DFT results

InPtRhSc (#119)
functional: MACE-MPA-0 (machine-learned potential)
arithmetic mean of the Voigt and Reuss shear moduli: 59.86 GPa
Hill-averaged Young's modulus: 159.1 GPa
elastic constant C11: 217.4 GPa
elastic constant C12: 87.64 GPa
elastic constant C13: 144.6 GPa
elastic constant C33: 227.9 GPa

Au3In4Sb2 (Immm)
functional: PET-OMat-S (machine-learned potential)
arithmetic mean of the Voigt and Reuss shear moduli: 5.37 GPa
Hill-averaged Young's modulus: 15.60 GPa
VRH Poisson's ratio: 0.452
longitudinal acoustic velocity (polycrystalline average): 2.585 km/s
polycrystalline transverse sound velocity: 0.762 km/s
Debye temperature (elastic): 87.50 K

InAlS2 (C2/m)
functional: SevenNet-0 (machine-learned potential)
arithmetic mean of the Voigt and Reuss shear moduli: 7.31 GPa
Hill-averaged Young's modulus: 18.32 GPa
VRH Poisson's ratio: 0.253
longitudinal acoustic velocity (polycrystalline average): 2.669 km/s
polycrystalline transverse sound velocity: 1.535 km/s
Debye temperature (elastic): 168.1 K

Fe3SnGe (R-3m)
functional: r2SCAN meta-GGA
remark: doubtful
arithmetic mean of the Voigt and Reuss shear moduli: 50.42 GPa
Hill-averaged Young's modulus: 129.9 GPa
elastic constant C11: 214.7 GPa
elastic constant C12: 81.29 GPa
elastic constant C13: 37.88 GPa
elastic constant C33: 185.8 GPa

La3Ni7Cu2 (C2/m)
functional: SevenNet-0 (machine-learned potential)
arithmetic mean of the Voigt and Reuss shear moduli: 28.43 GPa
Hill-averaged Young's modulus: 78.60 GPa
elastic constant C11: 148.8 GPa
elastic constant C12: 93.36 GPa
elastic constant C13: 85.06 GPa
elastic constant C33: 180.6 GPa

Co2Mn5 (#15)
functional: MEAM (force field)
arithmetic mean of the Voigt and Reuss shear moduli: 43.44 GPa
Hill-averaged Young's modulus: 119.3 GPa
VRH Poisson's ratio: 0.373
longitudinal acoustic velocity (polycrystalline average): 5.218 km/s
polycrystalline transverse sound velocity: 2.349 km/s
Debye temperature (elastic): 346.2 K

Zn3CdSe2Te2 (#156)
functional: SevenNet-0 (machine-learned potential)
arithmetic mean of the Voigt and Reuss shear moduli: 15.17 GPa
Hill-averaged Young's modulus: 40.82 GPa
elastic constant C11: 62.65 GPa
elastic constant C12: 35.53 GPa
elastic constant C13: 30.63 GPa
elastic constant C33: 79.53 GPa

Cu2LiNaRb2As2 (#6)
functional: PET-MAD-S 1.6 (machine-learned potential)
arithmetic mean of the Voigt and Reuss shear moduli: 11.53 GPa
Hill-averaged Young's modulus: 29.65 GPa
highest Gamma-point phonon wavenumber of the calculated cell: 292.9 1/cm
VRH Poisson's ratio: 0.286
longitudinal acoustic velocity (polycrystalline average): 3.205 km/s
polycrystalline transverse sound velocity: 1.754 km/s

Cu3CoSc4 (#123)
functional: SevenNet-l3i5 (machine-learned potential)
arithmetic mean of the Voigt and Reuss shear moduli: 31.19 GPa
Hill-averaged Young's modulus: 85.10 GPa
elastic constant C11: 158.6 GPa
elastic constant C12: 75.83 GPa
elastic constant C13: 80.82 GPa
elastic constant C33: 148.2 GPa

MnFe2Ge (F-43m)
functional: PET-OMat-S (machine-learned potential)
arithmetic mean of the Voigt and Reuss shear moduli: 48.78 GPa
Hill-averaged Young's modulus: 120.2 GPa
elastic constant C11: 91.09 GPa
elastic constant C12: 66.83 GPa
elastic constant C44: 111.1 GPa
VRH Poisson's ratio: 0.233

Al2GeO5 (#63)
functional: rigid-ion Morse (force field)
remark: doubtful: it relaxed to a cell whose proportions differ from the given one's by over 8%
arithmetic mean of the Voigt and Reuss shear moduli: 95.62 GPa
Hill-averaged Young's modulus: 248.7 GPa
VRH Poisson's ratio: 0.300
longitudinal acoustic velocity (polycrystalline average): 8.741 km/s
polycrystalline transverse sound velocity: 4.671 km/s
Debye temperature (elastic): 726.2 K

In10N2As5PSb2 (#6)
functional: PET-OMAD-S (machine-learned potential)
arithmetic mean of the Voigt and Reuss shear moduli: 20.61 GPa
Hill-averaged Young's modulus: 55.18 GPa
highest Gamma-point phonon wavenumber of the calculated cell: 496.2 1/cm
VRH Poisson's ratio: 0.339
Vickers hardness (empirical model): 3.112 GPa
longitudinal acoustic velocity (polycrystalline average): 3.829 km/s

Cu2Ti3O (#213)
functional: PET-OMat-S (machine-learned potential)
arithmetic mean of the Voigt and Reuss shear moduli: 83.86 GPa
Hill-averaged Young's modulus: 213.8 GPa
elastic constant C11: 249.6 GPa
elastic constant C12: 112.3 GPa
elastic constant C44: 95.87 GPa
VRH Poisson's ratio: 0.275

beryllium sulphide (#164)
functional: PET-OMat-S+D3(BJ) (machine-learned potential)
arithmetic mean of the Voigt and Reuss shear moduli: 22.77 GPa
Hill-averaged Young's modulus: 58.29 GPa
elastic constant C11: 171.9 GPa
elastic constant C12: 52.43 GPa
elastic constant C13: 7.72 GPa
elastic constant C33: 37.50 GPa

Ga5N2P2Sb (#160)
functional: PET-MAD-S 1.6 (machine-learned potential)
arithmetic mean of the Voigt and Reuss shear moduli: 46.16 GPa
Hill-averaged Young's modulus: 118.0 GPa
elastic constant C11: 139.8 GPa
elastic constant C12: 63.46 GPa
elastic constant C13: 46.68 GPa
elastic constant C33: 214.5 GPa

RhSbO4 (P21/c)
functional: SevenNet-l3i5 (machine-learned potential)
arithmetic mean of the Voigt and Reuss shear moduli: 81.20 GPa
Hill-averaged Young's modulus: 215.2 GPa
VRH Poisson's ratio: 0.325
longitudinal acoustic velocity (polycrystalline average): 6.765 km/s
polycrystalline transverse sound velocity: 3.445 km/s
Debye temperature (elastic): 506.6 K

AgZn2GaO4 (I-42m)
functional: SevenNet-0 (machine-learned potential)
arithmetic mean of the Voigt and Reuss shear moduli: 28.30 GPa
Hill-averaged Young's modulus: 78.59 GPa
elastic constant C11: 149.6 GPa
elastic constant C12: 114.8 GPa
elastic constant C13: 105.4 GPa
elastic constant C33: 123.5 GPa

NbYb2AsO8 (#119)
functional: HSE06 hybrid DFT
arithmetic mean of the Voigt and Reuss shear moduli: 56.61 GPa
Hill-averaged Young's modulus: 150.7 GPa
ΔE_mix vs. I41/amd YbNbO4 and I41/amd YbAsO4: 2.713 meV atom⁻¹
VRH Poisson's ratio: 0.331
longitudinal acoustic velocity (polycrystalline average): 5.773 km/s
polycrystalline transverse sound velocity: 2.901 km/s

NaLiTiTeO6 (R3)
functional: MACE-MPA-0 (machine-learned potential)
arithmetic mean of the Voigt and Reuss shear moduli: 31.25 GPa
Hill-averaged Young's modulus: 77.07 GPa
elastic constant C11: 189.5 GPa
elastic constant C12: 74.44 GPa
elastic constant C13: 5.69 GPa
elastic constant C33: 37.22 GPa

ZnNa2PH (#11)
functional: DFT (PBEsol)
arithmetic mean of the Voigt and Reuss shear moduli: 22.36 GPa
Hill-averaged Young's modulus: 55.49 GPa
VRH Poisson's ratio: 0.241
longitudinal acoustic velocity (polycrystalline average): 4.806 km/s
polycrystalline transverse sound velocity: 2.807 km/s

Cs2SCl4Br2 (I4/mmm)
functional: PET-OMat-S (machine-learned potential)
arithmetic mean of the Voigt and Reuss shear moduli: 6.57 GPa
Hill-averaged Young's modulus: 16.46 GPa
elastic constant C11: 18.27 GPa
elastic constant C12: 7.71 GPa
elastic constant C13: 7.94 GPa
elastic constant C33: 16.09 GPa

Cd2Si2P3As (#5)
functional: DFT (PBEsol)
arithmetic mean of the Voigt and Reuss shear moduli: 38.21 GPa
Hill-averaged Young's modulus: 98.66 GPa
VRH Poisson's ratio: 0.291

YAg3Pd8Bi4 (I4/mmm)
functional: PET-MAD-S 1.6 (machine-learned potential)
remark: doubtful: it relaxed to a cell whose proportions differ from the given one's by over 8%
arithmetic mean of the Voigt and Reuss shear moduli: 19.81 GPa
Hill-averaged Young's modulus: 56.00 GPa
highest Gamma-point phonon wavenumber of the calculated cell: 174.9 1/cm
ΔE_mix vs. P4/mmm YPd2Bi and P4/mmm AgPd2Bi: 3.048 meV atom⁻¹
VRH Poisson's ratio: 0.413
longitudinal acoustic velocity (polycrystalline average): 3.430 km/s

strontium titanium oxide (#160)
functional: DFT (PBEsol)
arithmetic mean of the Voigt and Reuss shear moduli: 69.24 GPa
Hill-averaged Young's modulus: 181.3 GPa
elastic constant C11: 304.1 GPa
elastic constant C12: 107.1 GPa
elastic constant C13: 80.44 GPa
elastic constant C33: 282.3 GPa
experiment: SrTiO3 (Pm-3m): shear modulus = 112.8 GPa (pulse-echo ultrasonics at ambient conditions), Young's modulus = 285 GPa